First-principles data

1. AlIn5Sr2 (No. 123): DFT (r2SCAN) width of the hyperbolic range of photon energy 0.00 eV, chroma C* 1, lightness L* 93, redness a* 0.00, yellowness b* 1, least plasma energy over polarisations 6.22 eV
2. C14 Laves phase Re2Sc: DFT (r2SCAN) volume 17 Å³/atom; vs expt.: volume 17.23 Å³/atom (diffraction)